Compound & Space group & System & measured & Theory & Volume [Å³ per atom] \\
\hline
BaCaMgAu$_2$ intermetallic & I-4m2 & - & - & GGA-PBEsol & 27.1 \\
BrCs$_2$IO$_8$ & I-4m2 & - & - & r2SCAN+D3(BJ) & 20.6 \\
IPbTeTl & R3m & - & - & vdW-DF-cx & 37.3 \\
BInNP & P3m1 & - & - & MS1 & 13.9 \\
silver zinc chloride (Ag$_2$ZnCl$_4$) & I-4 & - & - & PBEsol+D3(BJ) & 22.5 \\
NbZnCu4 & F-43m & - & - & HSE06 & 13.3 \\
magnesium cadmium mercury telluride (MgCdHgTe$_3$) & Cm & - & - & PET-MAD-S 1.6+D3(BJ) (machine-learned potential) & 34.1 \\
Ge3Si & C2/m & - & - & GFN1-xTB (tight binding) & 23.7 \\
CsMgN$_3$O$_6$ & R3 & - & - & PBEsol+D3(BJ) & 12.9 \\
MoPtAl$_2$ intermetallic & P4/mmm & - & - & HISS & 14.5 \\
MgZnSn2P3Sb & P1 & - & - & HSE06 & 25.9 \\
β-Sn & - & biaxial ε$_∥$ = +1%, (110) plane & unstrained Sn (I41/amd): volume 27.06 Å³/atom (298 K, diffraction) & LDA & 27.0 \\